Computed values

russellite Bi<sub>2</sub>WO<sub>6</sub> by BEEF-vdW -> E<sub>form</sub> -1.73 eV/atom; vs experiment: formation enthalpy -1441 kJ/mol, or -1.659 eV/atom (oxide-melt solution calorimetry)